Relaxed structures from a DFT study of interstitial Ta in GeAsSe (Pnna)

They can include metastable forms and reference structures, such as a clean host or a free molecule. Learned potentials proposed many of the starting structures, and made any amorphous part.

A periodic cell (As16Ge16Se16Ta, charge -3), relaxed in r2SCAN+rVV10 with forces of up to 0.35 eV/Å left:
49
Lattice="10.1717 0 0 0 10.1885 0 0 0 11.9088" pbc="T T T"
Se 1.851 1.534 0.316
As 9.501 4.175 0.981
Se 5.464 8.794 1.345
As 3.269 5.975 1.393
As 8.049 6.076 1.469
Se 0.232 8.995 1.539
As 4.913 4.122 1.626
Se 7.372 1.595 1.679
Ta 1.078 2.655 2.228
Ge 1.596 5.05 2.897
Ge 4.045 7.712 2.897
Ge 3.543 2.627 3.012
Ge 9.168 7.622 2.974
Ge 6.365 10.166 3.046
Ge 6.527 5.13 3.133
Ge 1.055 0.259 3.29
Ge 8.908 2.355 3.364
Se 0.524 6.554 4.446
As 4.599 0.919 4.476
As 2.914 9.252 4.476
Se 5.393 6.662 4.567
As 7.822 8.915 4.612
Se 2.35 3.705 4.842
Se 7.505 3.751 4.771
As 9.451 0.503 4.995
Se 4.643 3.531 7.229
As 7.048 0.828 7.298
Se 10.005 3.729 7.317
Se 2.858 6.767 7.315
Se 8.125 6.633 7.363
As 0.469 9.328 7.368
As 2.159 0.93 7.525
As 5.364 9.204 7.459
Ge 3.733 5.125 8.745
Ge 8.815 0 8.806
Ge 6.108 2.528 8.806
Ge 6.58 7.611 8.891
Ge 1.041 2.551 8.99
Ge 8.965 5.072 8.975
Ge 1.319 7.607 9.048
Ge 3.77 10.124 9.128
Se 9.449 1.665 10.348
As 5.467 5.965 10.313
As 7.14 4.149 10.352
Se 4.803 1.547 10.533
As 2.228 4.142 10.476
Se 8.003 8.682 10.466
Se 2.922 8.554 10.643
As 0.41 5.786 10.751

A periodic cell (As16Ge16Se16Ta, charge +3, net moment 2 μB), relaxed in HSE06 with forces of up to 0.11 eV/Å left:
49
Lattice="10.1717 0 0 0 10.1885 0 0 0 11.9088" pbc="T T T"
Ta 4.74 1.377 0.987
Se 5.186 8.904 1.166
Se 7.35 1.327 1.322
Se 0.498 8.538 1.294
As 8.154 5.861 1.447
Se 2.236 1.681 1.548
As 2.941 5.801 1.468
As 9.832 4.093 1.564
As 4.681 4.069 1.751
Ge 3.914 7.619 2.854
Ge 9.221 7.551 2.896
Ge 6.423 9.973 2.905
Ge 1.271 10.095 2.875
Ge 8.647 2.533 3.038
Ge 6.478 5.105 3.076
Ge 1.272 5.05 3.176
Ge 3.594 2.631 3.396
As 9.741 0.808 4.409
Se 5.527 6.8 4.398
As 8.103 9.126 4.435
As 4.711 0.732 4.482
As 2.917 9.2 4.45
Se 7.194 3.486 4.617
Se 0.383 6.659 4.631
Se 2.063 3.577 4.855
Se 2.928 6.739 7.235
Se 4.73 3.529 7.265
Se 9.695 3.48 7.304
Se 7.935 6.697 7.274
As 2.088 0.907 7.473
As 0.358 9.331 7.496
As 5.52 9.346 7.504
As 7.273 0.907 7.567
Ge 3.797 5.143 8.719
Ge 8.873 5.14 8.756
Ge 1 2.57 8.926
Ge 6.246 2.702 8.854
Ge 1.486 7.656 8.874
Ge 6.579 7.675 8.951
Ge 3.754 10.143 9
Ge 8.926 0.007 9.163
As 2.105 4.276 10.292
As 0.389 6.011 10.306
As 5.427 6.017 10.333
Se 4.559 1.743 10.443
As 7.193 4.328 10.397
Se 2.891 8.62 10.546
Se 9.844 1.597 10.631
Se 7.996 8.602 10.611

A periodic cell (As16Ge16Se16Ta, charge +2, net moment 1 μB), relaxed in HSE06:
49
Lattice="10.1717 0 0 0 10.1885 0 0 0 11.9088" pbc="T T T"
Se 7.275 1.998 0.848
Se 0.472 8.511 1.249
Ta 4.96 1.162 1.305
Se 5.237 8.728 1.276
Se 2.294 1.596 1.429
As 8.079 5.866 1.449
As 9.856 4.191 1.516
As 2.948 5.833 1.569
As 4.65 4.075 1.773
Ge 8.652 2.472 2.775
Ge 1.284 10.071 2.813
Ge 9.154 7.574 2.85
Ge 3.982 7.554 3.014
Ge 6.372 10.162 2.989
Ge 6.459 5.035 3.125
Ge 1.23 5.071 3.2
Ge 3.538 2.576 3.356
As 9.745 0.864 4.281
As 8.072 9.192 4.372
As 4.555 0.664 4.545
Se 7.296 3.348 4.518
As 2.798 9.128 4.476
Se 0.29 6.683 4.623
Se 5.55 6.67 4.56
Se 1.977 3.504 4.814
Se 2.902 6.674 7.176
Se 7.962 6.722 7.226
Se 9.7 3.444 7.318
Se 4.71 3.417 7.367
As 2.16 0.935 7.512
As 0.4 9.385 7.468
As 5.544 9.426 7.539
As 7.3 0.969 7.617
Ge 3.791 5.132 8.709
Ge 8.864 5.146 8.717
Ge 1.496 7.656 8.813
Ge 1.036 2.585 8.944
Ge 6.6 7.695 8.907
Ge 6.196 2.628 9.03
Ge 3.798 10.187 9.094
Ge 8.968 0.011 9.165
As 2.096 4.322 10.303
As 0.372 6.045 10.266
As 5.412 6.072 10.296
As 7.185 4.4 10.38
Se 2.918 8.548 10.509
Se 4.572 1.703 10.637
Se 8.021 8.586 10.587
Se 9.944 1.548 10.652

A periodic cell (As16Ge16Se16Ta, charge +1), relaxed in HSE06 with forces of up to 0.11 eV/Å left:
49
Lattice="10.1717 0 0 0 10.1885 0 0 0 11.9088" pbc="T T T"
Se 7.201 2.102 0.981
As 4.793 4.177 1.165
Se 0.376 8.586 1.289
Se 5.206 8.827 1.251
As 2.932 5.802 1.391
As 8.214 5.794 1.434
Ta 4.848 1.253 1.488
Se 2.265 1.557 1.514
As 9.891 4.03 1.598
Ge 8.576 2.439 2.911
Ge 6.372 4.984 2.871
Ge 3.915 7.507 2.861
Ge 9.178 7.503 2.89
Ge 1.235 10.066 2.897
Ge 1.37 5.002 3.115
Ge 6.281 10.104 3.088
Ge 3.866 2.499 3.421
As 9.658 0.794 4.372
Se 5.518 6.619 4.362
As 8.02 9.084 4.412
Se 7.114 3.427 4.5
As 2.696 8.899 4.459
As 4.438 0.4 4.642
Se 0.372 6.553 4.591
Se 2.383 3.632 4.784
Se 9.761 3.534 7.211
Se 7.942 6.804 7.197
Se 3.005 6.714 7.259
As 2.175 0.96 7.539
Se 4.727 3.456 7.452
As 0.425 9.404 7.475
As 7.239 0.985 7.621
As 5.495 9.439 7.591
Ge 8.862 5.185 8.637
Ge 3.823 5.155 8.822
Ge 1.524 7.689 8.84
Ge 1.009 2.639 8.892
Ge 6.588 7.708 8.936
Ge 8.945 0.034 9.126
Ge 6.201 2.629 9.11
Ge 3.782 0.059 9.177
As 0.344 6.071 10.233
As 2.049 4.334 10.323
As 7.284 4.406 10.381
As 5.489 6.062 10.391
Se 9.842 1.655 10.576
Se 2.871 8.611 10.576
Se 8.045 8.62 10.584
Se 4.524 1.781 10.718

A periodic cell (As16Ge16Se16Ta, net moment 1 μB), relaxed in HSE06 with forces of up to 0.12 eV/Å left:
49
Lattice="10.1717 0 0 0 10.1885 0 0 0 11.9088" pbc="T T T"
Se 7.352 1.965 0.858
As 4.773 4.268 1.136
Se 0.354 8.566 1.258
Ta 4.969 1.534 1.388
As 8.205 5.788 1.364
As 2.95 5.889 1.417
Se 5.143 9.008 1.372
Se 2.21 1.551 1.561
As 9.945 4.077 1.551
Ge 8.649 2.451 2.833
Ge 6.379 4.98 2.831
Ge 9.073 7.551 2.832
Ge 3.947 7.585 2.906
Ge 1.244 10.02 2.885
Ge 1.38 5.046 3.114
Ge 6.022 0.164 3.302
Ge 3.745 2.217 3.504
As 9.667 0.802 4.325
Se 5.58 6.632 4.335
As 7.943 9.182 4.345
Se 7.196 3.421 4.428
Se 0.265 6.583 4.537
As 2.635 8.863 4.532
Se 2.376 3.676 4.758
As 4.309 0.379 5.08
Se 9.772 3.531 7.214
Se 3.026 6.698 7.279
Se 7.962 6.792 7.261
Se 4.769 3.509 7.379
As 2.141 0.929 7.488
As 0.412 9.354 7.479
As 7.247 0.924 7.585
As 5.526 9.346 7.564
Ge 8.881 5.155 8.669
Ge 3.867 5.136 8.836
Ge 1.028 2.611 8.873
Ge 1.533 7.662 8.853
Ge 6.201 2.601 9.03
Ge 6.597 7.68 9.024
Ge 3.786 0.022 9.085
Ge 8.94 0 9.127
As 2.08 4.293 10.313
As 0.376 6.036 10.255
As 7.301 4.317 10.378
Se 9.854 1.641 10.544
As 5.519 5.989 10.467
Se 4.55 1.738 10.611
Se 2.904 8.611 10.552
Se 8.089 8.613 10.642

A periodic cell (As16Ge16Se16Ta, charge -1), relaxed in HSE06:
49
Lattice="10.1717 0 0 0 10.1885 0 0 0 11.9088" pbc="T T T"
As 4.635 4.672 0.833
Se 2.195 1.342 0.905
As 2.909 6.35 0.957
Se 0.279 8.567 1.307
Se 5.591 8.651 1.36
Ta 2.314 3.758 1.471
Se 7.134 1.757 1.626
As 9.748 4.153 1.748
As 7.963 5.796 1.651
Ge 1.264 0.04 2.694
Ge 3.959 7.645 2.772
Ge 9.09 7.569 2.979
Ge 6.333 10.183 2.982
Ge 4.18 2.935 3.209
Ge 6.093 4.729 3.153
Ge 8.669 2.577 3.255
Ge 1.349 5.088 3.354
As 2.893 9.271 4.276
As 9.837 0.794 4.427
As 8.061 9.251 4.443
As 4.618 0.807 4.511
Se 1.978 3.054 4.453
Se 5.148 6.495 4.471
Se 0.43 6.742 4.668
Se 7.492 3.727 4.91
Se 8.081 6.7 7.16
As 5.528 9.403 7.298
As 7.287 0.933 7.392
Se 4.556 3.467 7.418
Se 9.973 3.561 7.408
Se 2.802 6.483 7.429
As 2.147 0.996 7.628
As 0.508 9.337 7.588
Ge 8.915 5.19 8.748
Ge 6.512 7.622 8.729
Ge 6.191 2.549 8.889
Ge 3.925 0.011 9.019
Ge 3.767 5.022 9.011
Ge 8.855 10.165 9.034
Ge 1.544 7.663 9.054
Ge 0.98 2.521 9.178
As 7.26 4.248 10.296
As 5.534 5.98 10.404
Se 7.967 8.521 10.432
As 0.28 6.092 10.471
Se 3.167 8.546 10.536
Se 4.905 1.499 10.569
Se 9.589 1.54 10.641
As 1.975 4.279 10.624

A periodic cell (As16Ge16Se16Ta, charge -2, net moment 1 μB), relaxed in HSE06:
49
Lattice="10.1717 0 0 0 10.1885 0 0 0 11.9088" pbc="T T T"
Se 6.928 2.354 0.69
As 4.636 4.356 1.034
Ta 4.635 1.609 1.198
Se 2.103 1.619 1.311
Se 5.157 9.106 1.323
As 2.8 5.975 1.409
Se 0.371 8.67 1.495
As 8.305 5.837 1.564
As 9.788 3.924 1.798
Ge 6.27 5.107 2.718
Ge 3.838 7.723 2.838
Ge 8.299 2.121 2.863
Ge 1.233 0.118 2.992
Ge 6.324 0.233 3.075
Ge 1.423 4.914 3.147
Ge 9.228 7.535 3.109
Ge 4.333 2.386 3.598
Se 5.468 6.732 4.252
Se 6.743 3.416 4.355
As 2.771 9.163 4.52
As 9.647 0.769 4.616
As 8.03 9.115 4.556
Se 2.624 3.608 4.73
Se 0.521 6.506 4.663
As 4.674 0.429 5.019
Se 9.812 3.526 7.149
Se 8.043 6.866 7.191
As 2.079 0.831 7.404
Se 4.863 3.553 7.399
Se 3.089 6.638 7.381
As 0.403 9.209 7.459
As 5.539 9.265 7.488
As 7.236 0.854 7.556
Ge 8.878 5.162 8.594
Ge 1.007 2.537 8.818
Ge 3.892 5.056 8.942
Ge 1.557 7.61 8.923
Ge 6.227 2.531 9.048
Ge 6.574 7.587 8.996
Ge 3.77 10.164 8.976
Ge 8.922 10.091 9.075
As 2.051 4.183 10.331
As 0.377 5.957 10.251
As 7.393 4.239 10.386
Se 9.789 1.58 10.481
Se 4.4 1.775 10.474
As 5.569 5.876 10.58
Se 8.09 8.547 10.621
Se 2.961 8.614 10.56

A periodic cell (As16Ge16Se16Ta, charge -3), relaxed in HSE06 with forces of up to 0.11 eV/Å left:
49
Lattice="10.1717 0 0 0 10.1885 0 0 0 11.9088" pbc="T T T"
Se 1.834 1.553 0.308
As 9.497 4.172 0.973
Se 5.462 8.78 1.348
As 3.279 5.971 1.41
As 8.069 6.074 1.477
As 4.909 4.132 1.635
Se 0.219 9.013 1.566
Se 7.378 1.579 1.684
Ta 1.087 2.648 2.207
Ge 1.596 5.039 2.888
Ge 4.06 7.709 2.907
Ge 3.541 2.617 2.999
Ge 9.171 7.629 2.99
Ge 6.368 10.148 3.032
Ge 6.54 5.127 3.124
Ge 1.056 0.258 3.301
Ge 8.91 2.338 3.35
As 4.598 0.905 4.449
Se 0.536 6.545 4.42
As 2.922 9.255 4.469
Se 5.423 6.665 4.553
As 7.832 8.931 4.608
Se 7.505 3.727 4.739
Se 2.326 3.683 4.801
As 9.452 0.513 5.002
As 7.048 0.837 7.323
Se 4.62 3.525 7.251
Se 9.986 3.726 7.335
Se 2.865 6.781 7.333
Se 8.145 6.646 7.385
As 0.469 9.325 7.401
As 2.147 0.924 7.545
As 5.38 9.219 7.471
Ge 3.728 5.131 8.748
Ge 8.813 0.005 8.815
Ge 6.09 2.53 8.826
Ge 6.587 7.617 8.889
Ge 1.032 2.554 8.993
Ge 8.965 5.076 8.979
Ge 1.325 7.602 9.059
Ge 3.771 10.128 9.122
Se 9.447 1.676 10.338
As 7.133 4.16 10.345
As 5.468 5.966 10.296
Se 4.774 1.553 10.529
As 2.218 4.148 10.46
Se 7.996 8.69 10.458
Se 2.931 8.557 10.627
As 0.409 5.777 10.748

A periodic cell (As16Ge16Se16Ta, charge +3), relaxed in HSE06 with forces of up to 0.11 eV/Å left:
49
Lattice="10.1717 0 0 0 10.1885 0 0 0 11.9088" pbc="T T T"
Se 7.285 1.944 0.821
Se 0.516 8.498 1.236
Ta 4.968 1.263 1.339
Se 5.163 8.874 1.267
Se 2.293 1.63 1.422
As 8.107 5.877 1.412
As 9.871 4.186 1.491
As 2.944 5.802 1.532
As 4.676 4.066 1.758
Ge 8.658 2.505 2.782
Ge 9.178 7.58 2.826
Ge 1.293 10.085 2.787
Ge 6.34 0.003 3.026
Ge 3.925 7.564 2.984
Ge 6.482 5.067 3.091
Ge 1.223 5.079 3.197
Ge 3.511 2.548 3.382
As 9.746 0.867 4.253
As 8.084 9.201 4.344
Se 7.291 3.38 4.502
Se 5.55 6.726 4.487
As 2.769 9.131 4.482
As 4.538 0.651 4.616
Se 0.292 6.693 4.621
Se 2.029 3.569 4.839
Se 2.905 6.65 7.169
Se 7.928 6.671 7.229
Se 9.681 3.419 7.341
Se 4.713 3.392 7.41
As 2.158 0.928 7.514
As 0.401 9.374 7.467
As 7.32 0.968 7.634
As 5.556 9.433 7.553
Ge 3.786 5.124 8.721
Ge 8.85 5.126 8.737
Ge 1.49 7.632 8.794
Ge 6.596 7.681 8.909
Ge 1.034 2.572 8.955
Ge 6.218 2.614 9.054
Ge 3.783 10.155 9.087
Ge 8.981 10.178 9.174
As 2.089 4.313 10.31
As 0.367 6.039 10.267
As 5.398 6.074 10.307
As 7.169 4.396 10.417
Se 2.92 8.509 10.495
Se 8.028 8.561 10.584
Se 9.982 1.502 10.669
Se 4.584 1.663 10.662

A periodic cell (As16Ge16Se16Ta, charge +1, net moment 2 μB), relaxed in HSE06 with forces of up to 0.12 eV/Å left:
49
Lattice="10.1717 0 0 0 10.1885 0 0 0 11.9088" pbc="T T T"
Se 7.346 1.965 0.826
Se 0.403 8.529 1.265
Se 5.165 8.932 1.344
Ta 4.985 1.416 1.368
As 4.719 4.211 1.402
As 8.168 5.812 1.41
Se 2.225 1.587 1.501
As 9.922 4.111 1.543
As 2.942 5.875 1.483
Ge 8.635 2.462 2.804
Ge 1.249 10.056 2.841
Ge 3.951 7.589 2.945
Ge 9.1 7.563 2.851
Ge 6.41 5.021 2.962
Ge 6.142 0.095 3.212
Ge 1.309 5.072 3.161
Ge 3.676 2.368 3.39
As 9.686 0.825 4.295
Se 5.558 6.67 4.426
As 7.987 9.18 4.369
Se 7.22 3.391 4.461
As 2.678 8.973 4.505
Se 0.263 6.628 4.593
Se 2.319 3.668 4.772
As 4.385 0.484 4.915
Se 9.743 3.482 7.247
Se 2.971 6.692 7.222
Se 7.949 6.738 7.249
Se 4.75 3.458 7.371
As 2.16 0.908 7.501
As 0.406 9.354 7.462
As 7.268 0.94 7.606
As 5.529 9.379 7.562
Ge 8.873 5.129 8.689
Ge 3.83 5.129 8.758
Ge 1.519 7.654 8.831
Ge 1.043 2.592 8.887
Ge 6.192 2.603 9.042
Ge 6.604 7.68 8.972
Ge 3.792 0.005 9.107
Ge 8.963 0.005 9.137
As 0.383 6.021 10.245
As 2.1 4.292 10.3
As 7.245 4.343 10.391
As 5.466 6.017 10.368
Se 2.91 8.568 10.536
Se 9.911 1.598 10.582
Se 4.561 1.715 10.635
Se 8.057 8.605 10.611

A periodic cell (As16Ge16Se16Ta, charge -1, net moment 2 μB), relaxed in HSE06:
49
Lattice="10.1717 0 0 0 10.1885 0 0 0 11.9088" pbc="T T T"
Se 7.407 1.843 0.852
As 4.81 4.238 1.153
Se 0.348 8.565 1.272
Ta 4.889 1.568 1.381
As 8.206 5.798 1.391
As 2.973 5.867 1.43
Se 5.257 8.993 1.39
As 9.94 4.078 1.548
Se 2.179 1.571 1.58
Ge 8.629 2.433 2.779
Ge 6.388 4.981 2.836
Ge 9.055 7.573 2.848
Ge 3.975 7.598 2.863
Ge 1.234 10.028 2.884
Ge 1.371 5.056 3.108
Ge 6.019 0.219 3.286
Ge 3.741 2.253 3.529
As 9.663 0.819 4.316
Se 5.565 6.625 4.339
Se 7.211 3.411 4.416
As 7.933 9.222 4.351
Se 0.252 6.589 4.542
As 2.648 8.858 4.508
Se 2.335 3.684 4.777
As 4.312 0.378 5.086
Se 9.756 3.539 7.213
Se 3.04 6.695 7.292
Se 7.951 6.788 7.271
Se 4.789 3.532 7.384
As 2.125 0.924 7.457
As 0.404 9.341 7.465
As 5.528 9.341 7.535
As 7.242 0.927 7.58
Ge 8.867 5.155 8.684
Ge 1.026 2.609 8.856
Ge 3.876 5.136 8.861
Ge 1.535 7.662 8.853
Ge 6.204 2.599 9.041
Ge 6.576 7.678 9.037
Ge 3.783 0.028 9.051
Ge 8.935 10.184 9.118
As 2.076 4.281 10.314
As 0.381 6.033 10.256
As 7.311 4.3 10.409
Se 9.848 1.646 10.527
As 5.524 5.973 10.509
Se 2.904 8.629 10.538
Se 4.55 1.721 10.601
Se 8.097 8.608 10.639

A periodic cell (As16Ge16Se16Ta, charge -2, net moment 3 μB), relaxed in HSE06 with forces of up to 0.11 eV/Å left:
49
Lattice="10.1717 0 0 0 10.1885 0 0 0 11.9088" pbc="T T T"
Se 7.076 2.217 0.715
As 4.644 4.358 1.043
Ta 4.591 1.679 1.146
As 2.807 5.962 1.383
Se 5.182 9.25 1.355
Se 2.013 1.678 1.487
As 8.307 5.756 1.544
Se 0.373 8.588 1.45
As 9.774 3.834 1.82
Ge 6.268 5.102 2.714
Ge 3.85 7.756 2.788
Ge 8.152 2.146 2.89
Ge 1.204 0.029 2.958
Ge 1.434 4.878 3.132
Ge 9.236 7.451 3.064
Ge 6.371 0.122 3.246
Ge 4.304 2.403 3.576
Se 5.479 6.76 4.211
Se 6.696 3.447 4.398
As 9.57 0.729 4.492
As 2.755 9.122 4.522
Se 0.531 6.477 4.646
As 8.064 8.981 4.577
Se 2.677 3.675 4.758
As 4.619 0.447 5.039
Se 9.811 3.529 7.149
Se 8.032 6.832 7.209
As 2.093 0.851 7.378
Se 4.884 3.605 7.398
Se 3.116 6.675 7.38
As 0.402 9.247 7.445
As 5.558 9.271 7.481
As 7.236 0.877 7.552
Ge 8.88 5.146 8.613
Ge 1.028 2.548 8.804
Ge 1.558 7.637 8.898
Ge 6.23 2.557 9.043
Ge 3.91 5.094 8.951
Ge 6.582 7.6 9.011
Ge 3.781 10.176 8.953
Ge 8.928 10.124 9.073
As 0.379 5.986 10.24
As 2.052 4.212 10.31
As 7.399 4.238 10.409
Se 9.814 1.605 10.475
Se 4.391 1.8 10.457
As 5.584 5.89 10.606
Se 8.111 8.569 10.617
Se 2.932 8.662 10.55

A periodic cell (As16Ge16Se16Ta, charge -2, net moment 1 μB), relaxed in HSE06 with forces of up to 0.16 eV/Å left:
49
Lattice="10.1717 0 0 0 10.1885 0 0 0 11.9088" pbc="T T T"
Se 6.933 2.331 0.692
As 4.635 4.346 1.036
Ta 4.614 1.612 1.19
Se 2.098 1.595 1.281
Se 5.169 9.11 1.337
As 2.797 5.965 1.403
Se 0.367 8.66 1.499
As 8.313 5.809 1.562
As 9.79 3.891 1.785
Ge 6.269 5.089 2.713
Ge 3.832 7.709 2.839
Ge 8.269 2.091 2.859
Ge 1.218 0.113 2.998
Ge 6.338 0.187 3.112
Ge 1.42 4.89 3.132
Ge 9.234 7.506 3.104
Ge 4.342 2.358 3.603
Se 5.459 6.709 4.252
Se 6.737 3.397 4.354
As 2.749 9.139 4.524
As 9.624 0.746 4.617
As 8.031 9.069 4.563
Se 2.614 3.582 4.722
Se 0.512 6.469 4.663
As 4.658 0.399 5.018
Se 9.821 3.55 7.146
Se 8.046 6.874 7.205
As 2.08 0.848 7.397
Se 4.866 3.579 7.39
Se 3.088 6.678 7.379
As 0.403 9.231 7.458
As 5.544 9.272 7.503
As 7.234 0.865 7.556
Ge 8.89 5.174 8.605
Ge 1.018 2.56 8.813
Ge 3.899 5.088 8.928
Ge 1.555 7.638 8.93
Ge 6.226 2.552 9.042
Ge 6.597 7.615 9.014
Ge 3.767 10.183 8.976
Ge 8.93 10.125 9.076
As 2.07 4.202 10.327
As 0.388 5.972 10.256
As 7.396 4.255 10.385
Se 9.791 1.62 10.48
Se 4.391 1.798 10.468
As 5.58 5.903 10.565
Se 2.951 8.648 10.57
Se 8.115 8.575 10.63

A periodic cell (As16Ge16Se16Ta, charge +3), relaxed in HSE06 with forces of up to 0.11 eV/Å left:
49
Lattice="10.1717 0 0 0 10.1885 0 0 0 11.9088" pbc="T T T"
Ta 4.918 0.228 0.024
Se 6.371 1.846 0.761
Se 2.808 1.221 1.237
Se 0.566 8.472 1.378
As 9.731 4.027 1.525
As 8.141 5.877 1.546
As 4.725 4.33 1.592
Se 5.757 8.586 1.649
As 2.97 6.011 1.662
Ge 1.516 10.027 2.85
Ge 8.626 2.25 2.976
Ge 3.859 2.549 3.03
Ge 9.274 7.532 3.021
Ge 6.799 0.162 3.088
Ge 1.25 4.94 3.131
Ge 6.472 5.067 3.164
Ge 4.112 7.567 3.214
As 10.027 0.822 4.438
As 4.908 0.933 4.538
Se 2.164 3.256 4.497
As 3.149 9.355 4.535
Se 7.281 3.364 4.586
As 8.383 9.194 4.615
Se 0.374 6.457 4.689
Se 5.649 6.635 4.722
Se 4.605 3.703 7.063
As 5.475 9.322 7.202
As 7.205 0.949 7.348
As 1.685 0.796 7.399
Se 9.67 3.587 7.369
Se 2.693 6.816 7.401
Se 8.059 6.862 7.522
As 0.061 9.166 7.771
Ge 6.133 2.768 8.581
Ge 3.625 10.109 8.599
Ge 3.661 5.108 8.706
Ge 8.85 5.151 8.93
Ge 6.307 7.703 8.864
Ge 0.863 2.517 8.988
Ge 8.571 0.155 9.22
Ge 1.357 7.626 9.168
Se 4.382 1.725 9.966
As 7.021 4.257 10.327
As 5.31 5.987 10.298
As 2.111 4.137 10.372
Se 3.23 8.703 10.509
As 0.396 5.866 10.588
Se 9.593 1.667 10.687
Se 7.159 9.062 10.696

A periodic cell (As16Ge16Se16Ta, charge +5), relaxed in DD-RSH-CAM:
49
Lattice="10.1717 0 0 0 10.1885 0 0 0 11.9088" pbc="T T T"
Ta 3.836 0.02 0.185
Se 7.197 1.561 1.332
Se 0.431 8.563 1.3
Se 2.251 1.487 1.411
Se 5.37 8.647 1.367
As 9.806 4.16 1.539
As 8.075 5.874 1.48
As 4.697 4.177 1.617
As 2.959 5.888 1.593
Ge 6.379 0.068 2.938
Ge 9.158 7.562 2.908
Ge 1.221 10.043 2.934
Ge 8.635 2.542 2.961
Ge 6.41 5.083 3.137
Ge 3.725 2.598 3.214
Ge 1.244 5.046 3.171
Ge 3.897 7.519 3.162
As 9.708 0.861 4.41
As 8.053 9.209 4.387
As 2.898 9.264 4.548
As 4.692 0.817 4.569
Se 2.047 3.374 4.64
Se 7.271 3.501 4.639
Se 0.359 6.666 4.62
Se 5.598 6.774 4.585
Se 4.63 3.448 7.24
Se 2.984 6.783 7.227
Se 9.725 3.501 7.31
Se 8.063 6.713 7.276
As 0.294 9.446 7.445
As 7.36 0.845 7.452
As 2.093 0.973 7.505
As 5.564 9.314 7.467
Ge 6.452 2.828 8.529
Ge 1.165 7.441 8.491
Ge 3.8 5.12 8.716
Ge 8.882 5.12 8.802
Ge 3.822 0.015 8.943
Ge 6.655 7.665 8.929
Ge 0.968 2.593 8.99
Ge 8.901 0.034 9.213
As 2.131 4.295 10.33
As 0.42 6.033 10.348
As 5.439 6.03 10.291
As 7.141 4.288 10.383
Se 4.846 1.552 10.597
Se 8.001 8.597 10.636
Se 2.818 8.679 10.603
Se 9.78 1.643 10.676

A periodic cell (As16Ge16Se16Ta, charge +4, net moment 1 μB), relaxed in DD-RSH-CAM:
49
Lattice="10.1717 0 0 0 10.1885 0 0 0 11.9088" pbc="T T T"
Ta 3.832 0.009 0.318
Se 7.209 1.541 1.335
Se 0.414 8.586 1.308
Se 2.163 1.563 1.401
Se 5.46 8.573 1.371
As 8.062 5.905 1.518
As 4.703 4.182 1.598
As 9.784 4.179 1.567
As 2.959 5.893 1.561
Ge 6.389 0.029 2.923
Ge 9.171 7.577 2.942
Ge 1.212 10.093 2.916
Ge 8.623 2.541 2.978
Ge 3.683 2.585 3.145
Ge 3.936 7.531 3.1
Ge 1.261 5.06 3.169
Ge 6.393 5.077 3.153
As 9.713 0.876 4.431
As 8.061 9.226 4.413
As 4.679 0.822 4.512
As 2.91 9.267 4.489
Se 2.085 3.41 4.645
Se 0.394 6.678 4.633
Se 5.543 6.732 4.611
Se 7.247 3.487 4.65
Se 4.633 3.44 7.308
Se 9.762 3.521 7.291
Se 8.027 6.681 7.26
Se 2.986 6.784 7.301
As 2.077 0.966 7.41
As 5.582 9.31 7.378
As 7.331 0.882 7.457
As 0.323 9.396 7.451
Ge 6.361 2.739 8.702
Ge 1.261 7.519 8.672
Ge 3.825 0.02 8.836
Ge 3.801 5.114 8.775
Ge 8.885 5.114 8.781
Ge 1.002 2.579 8.948
Ge 6.625 7.668 8.892
Ge 8.902 0.031 9.158
As 5.461 6.039 10.316
As 2.112 4.273 10.353
As 7.171 4.3 10.407
As 0.392 6.007 10.38
Se 4.734 1.495 10.538
Se 2.922 8.731 10.534
Se 9.791 1.632 10.624
Se 7.995 8.601 10.585

A periodic cell (As16Ge16Se16Ta, charge +3, net moment 2 μB), relaxed in DD-RSH-CAM with forces of up to 0.10 eV/Å left:
49
Lattice="10.1717 0 0 0 10.1885 0 0 0 11.9088" pbc="T T T"
Ta 4.74 1.371 0.981
Se 5.19 8.896 1.168
Se 7.351 1.325 1.325
Se 0.501 8.539 1.293
As 8.154 5.862 1.439
As 2.942 5.801 1.461
Se 2.233 1.684 1.551
As 9.832 4.09 1.559
As 4.68 4.069 1.747
Ge 3.914 7.619 2.855
Ge 9.223 7.551 2.896
Ge 6.424 9.969 2.908
Ge 1.272 10.096 2.877
Ge 8.646 2.533 3.039
Ge 6.479 5.107 3.076
Ge 1.272 5.049 3.177
Ge 3.59 2.632 3.399
As 9.742 0.81 4.418
Se 5.529 6.803 4.401
As 8.104 9.124 4.444
As 4.712 0.733 4.49
As 2.917 9.199 4.459
Se 7.195 3.49 4.62
Se 0.385 6.659 4.633
Se 2.062 3.581 4.862
Se 2.928 6.737 7.232
Se 4.73 3.533 7.258
Se 9.693 3.481 7.303
Se 7.934 6.696 7.272
As 2.086 0.908 7.465
As 0.355 9.328 7.488
As 5.523 9.345 7.493
As 7.276 0.908 7.557
Ge 3.796 5.142 8.719
Ge 8.871 5.14 8.758
Ge 0.997 2.571 8.927
Ge 6.244 2.702 8.85
Ge 1.488 7.656 8.874
Ge 6.58 7.676 8.952
Ge 3.754 10.142 8.994
Ge 8.926 0.007 9.162
As 2.105 4.275 10.3
As 0.389 6.013 10.312
As 5.426 6.018 10.339
Se 4.553 1.746 10.431
As 7.192 4.325 10.404
Se 2.895 8.622 10.545
Se 9.842 1.597 10.634
Se 7.997 8.602 10.612
